First-principles data

With SCAN0, we obtain for SrCuCrS3 (space group Cmcm) (spins up-up-down) a net moment of 0.2 μB per atom.
Calculations on CoFeNi (space group P3m1) (fixed RuCoNi cell) with DFT-PBEsol yield a net moment of 1.7 μB per atom. In experiments on unstrained Fe0.333Co0.333Ni0.333 (alloy, Fm-3m), the saturation moment per atom is 1.702 μB (5 K, SQUID magnetometry).